Relaxed structures from a DFT study of Cd on Sb's site in Sb2Se3 (Pnma)

They can include metastable forms and reference structures, such as a clean host or a free molecule. Learned potentials proposed many of the starting structures, and made any amorphous part.

A periodic cell (CdSb23Se36, charge +1), relaxed in DD-RSH-CAM:
60
Lattice="0 0 -11.609 0 -11.9659 0 -12.0115 0 0" pbc="T T T"
Sb -4.262 -8.922 -11.23
Sb -4.273 -4.922 -11.184
Sb -4.289 -0.944 -11.197
Se -10.481 -1.315 -11.064
Se -10.492 -5.228 -10.938
Se -10.347 -9.545 -10.059
Se -6.594 -8.945 -10.139
Se -6.626 -4.975 -10.123
Se -6.633 -0.979 -10.101
Cd -0.195 -11.467 -9.924
Sb -11.707 -3.178 -9.799
Se -3.47 -10.92 -9.421
Se -3.437 -6.949 -9.413
Se -3.466 -2.971 -9.399
Sb -11.641 -7.098 -9.269
Se -9.302 -10.496 -8.147
Se -9.558 -3.06 -8.106
Se -9.455 -6.937 -7.891
Sb -5.604 -10.904 -7.811
Sb -5.549 -6.915 -7.813
Sb -5.598 -2.938 -7.82
Se -0.695 -0.81 -7.596
Se -0.622 -5.069 -7.263
Se -0.599 -8.939 -7.139
Sb -10.395 -0.984 -6.498
Se -4.459 -8.924 -6.405
Se -4.454 -4.921 -6.418
Se -4.493 -0.936 -6.443
Sb -10.238 -4.873 -6.238
Sb -10.224 -8.923 -6.069
Sb -1.698 -6.944 -5.447
Sb -1.781 -10.951 -5.332
Sb -1.821 -2.925 -5.271
Se -7.603 -10.988 -5.236
Se -7.54 -6.983 -5.179
Se -7.557 -3.014 -5.197
Se -11.318 -2.762 -4.576
Se -11.398 -11.003 -4.337
Se -11.418 -6.97 -4.191
Sb -6.466 -8.995 -3.845
Sb -6.401 -4.979 -3.801
Sb -6.442 -1.01 -3.842
Se -2.523 -9.014 -3.572
Se -2.374 -4.859 -3.57
Se -2.493 -0.991 -3.512
Se -8.584 -8.972 -2.201
Sb -0.326 -8.939 -2.219
Se -8.546 -4.967 -2.231
Se -8.55 -0.975 -2.228
Sb -0.251 -4.989 -1.868
Sb -0.283 -1.037 -1.899
Se -5.374 -10.951 -1.492
Se -5.379 -6.959 -1.534
Se -5.379 -2.959 -1.526
Se -1.53 -11.034 -0.653
Se -1.456 -6.991 -0.712
Se -1.547 -3.014 -0.599
Sb -7.753 -2.955 -0.455
Sb -7.727 -10.949 -0.426
Sb -7.716 -6.936 -0.448

A periodic cell (CdSb23Se36, charge -1), relaxed in DD-RSH-CAM:
60
Lattice="0 0 -11.609 0 -11.9659 0 -12.0115 0 0" pbc="T T T"
Sb -4.236 -8.937 -11.174
Sb -4.277 -4.962 -11.204
Sb -4.242 -0.977 -11.167
Se -10.342 -8.698 -11.111
Se -10.378 -1.327 -11.138
Se -10.485 -5.026 -10.956
Cd -11.35 -10.984 -10.136
Se -6.615 -8.966 -10.13
Se -6.609 -4.976 -10.096
Se -6.62 -0.998 -10.133
Sb -11.662 -6.997 -9.69
Sb -11.667 -3.033 -9.708
Se -3.527 -10.952 -9.372
Se -3.487 -6.971 -9.37
Se -3.484 -2.97 -9.374
Se -9.637 -10.985 -8.038
Se -9.579 -6.977 -7.981
Se -9.592 -3.025 -7.999
Sb -5.657 -10.929 -7.787
Sb -5.62 -6.927 -7.792
Sb -5.615 -2.96 -7.793
Se -0.706 -8.98 -7.23
Se -0.714 -4.981 -7.157
Se -0.712 -1.003 -7.205
Se -4.477 -8.94 -6.445
Se -4.462 -4.942 -6.44
Se -4.482 -0.945 -6.437
Sb -10.33 -9.053 -6.264
Sb -10.325 -0.973 -6.282
Sb -10.325 -5.021 -6.21
Sb -1.752 -7.004 -5.353
Sb -1.764 -10.959 -5.31
Sb -1.761 -2.949 -5.334
Se -7.526 -11.003 -5.156
Se -7.527 -7.019 -5.171
Se -7.524 -3.016 -5.176
Se -11.405 -10.976 -4.276
Se -11.428 -7.008 -4.246
Se -11.442 -2.98 -4.222
Sb -6.347 -9 -3.846
Sb -6.401 -5.013 -3.792
Sb -6.343 -1.036 -3.846
Se -2.535 -9.003 -3.485
Se -2.558 -4.987 -3.544
Se -2.534 -0.943 -3.477
Se -8.474 -8.971 -2.247
Se -8.54 -4.99 -2.247
Se -8.476 -1.003 -2.249
Sb -0.413 -4.977 -2.054
Sb -0.37 -8.928 -1.953
Sb -0.345 -1.032 -1.975
Se -5.349 -10.962 -1.497
Se -5.344 -6.956 -1.509
Se -5.35 -3.004 -1.512
Se -1.548 -6.96 -0.6
Se -1.541 -2.987 -0.621
Sb -7.726 -7.008 -0.451
Sb -7.731 -2.975 -0.455
Sb -7.697 -10.976 -0.448
Se -1.39 -10.964 -0.423
